Compound & Space group & System & Method & Remark & Result & experiment \\
\hline
HfSnO$_{4}$ & Cmmm & uniaxially strained by +1% along [001] & DFT (PBE) & - & softest optical mode frequency at q = 0 (negative if unstable) 115.2 cm-1 & - \\
orthorhombic MgGeN$_{2}$ & - & ε$_{biax}$ = -1.5% in the (001) plane & DFT (PBEsol) & - & longest N–X distance (X = first-shell neighbor) 2.094 Å; strain perpendicular to the (001) plane 0.958 % & - \\
Nb2AsP & Imm2 & -2.25% biaxial strain in the (001) plane & DFT (LDA) & - & unit-cell parameter a 3.260 Å; lattice constant b 3.301 Å; unit cell dimension c 11.65 Å; crystal density 7.724 g/cm³; mean NN distance 2.505 Å; shortest P nearest-neighbour distance 2.489 Å & - \\
KYHf$_{2}$O$_{6}$ & Amm2 & - & SevenNet-0 (machine-learned potential) & without LO-TO splitting & ω$_{max}$(Γ) 761 cm-1 & - \\
GeSnS$_{2}$Se$_{2}$ & - & two-dimensional structure, +1.2% equibiaxial in-plane strain & DFT (PBEsol) & - & electron affinity χ 5.64 eV & - \\
MoAg & P2$_{1}$/m & - & DFT (PBEsol) & - & enthalpy of formation 0.38 eV per atom & - \\
TaSTe & P$\bar{6}$m2 & - & DFT (r2SCAN) & - & mean density of states in a window of roughly ±0.2 eV centred on E$_{F}$ 1.122 states/eV per atom & - \\
Sr$_{2}$MgWO$_{6}$ & Fm$\bar{3}$m & - & PET-OMat-S (machine-learned potential) & - & mean atomic volume 12.9 Å^3/atom & - \\
sulvanite-type Cu$_{3}$TaS$_{4}$ & P$\bar{4}$3m & - & DFT (r2SCAN) & - & unit-cell parameter a 5.495 Å; crystal density 5.003 g/cm³; mean NN distance 2.325 Å & a = 5.514 Å (powder) \\
SnSi$_{2}$Ge$_{3}$ & I$\bar{4}$m2 & ε$_{biax}$ = +3% in the (001) plane & DFT (PBEsol) & - & softest optical mode frequency at q = 0 (negative if unstable) 61.22 cm-1 & - \\
MgZn3O4 & Amm2 & -3.6% biaxial strain in the (010) plane & rigid-ion Morse (force field) & - & strain energy E$_{s}$ 22.51 meV/atom; average of the two in-plane principal stresses (tension taken as positive) -8.393 GPa & - \\
In$_{5}$Al$_{2}$As$_{5}$Sb$_{2}$ & R3m & - & PET-OMat-S (machine-learned potential) & - & mean atomic volume 29.7 Å^3/atom & - \\
Sc$_{2}$InGaO$_{6}$ & R3 & uniaxially strained by -1.5% along [1$\bar{1}$00] & DFT (r2SCAN) & - & mean transverse strain ε$_{trans}$ 0.522 % & - \\
BaSrZr$_{2}$O$_{6}$ & P4/mmm & - & DFT (LDA) & doubtful: it includes the strain energy of another functional's geometry & enthalpy of formation -3.73 eV per atom & - \\
CrFeZnGa & P4mm & - & SevenNet-0 (machine-learned potential) & - & softest optical mode frequency at q = 0 (negative if unstable) 131.4 cm-1 & - \\
Sn$_{4}$SiGe$_{3}$ & Pm & - & r2SCAN+rVV10 & - & mean density of states in a window of roughly ±0.2 eV centred on E$_{F}$ 0.010 states/eV per atom & - \\